First-principles data

compound	symmetry	functional	remark	result	experimental value
perovskite-type RbNbO3	Amm2	r2SCAN	-	calculated minimum vertical gap between the valence and conduction bands 3.67 eV	-
rock-salt RbI	-	HSE06	-	calculated minimum vertical gap between the valence and conduction bands 4.79 eV; mass density 3.41 g cm⁻³; energy above the lowest-energy combination of other phases -1079 meV/atom	band gap = 6.2 eV (at an uncertain temperature), density = 3.55 g/cm³ (cubic, 298 K)
BaSm2ZnO5	Pnma	HSE06	4f levels left out	calculated minimum vertical gap between the valence and conduction bands 4.58 eV	-
orthorhombic Cr$_2$VWO$_8$	Imm2, #44	r2SCAN+U	-	calculated minimum vertical gap between the valence and conduction bands 0.89 eV	-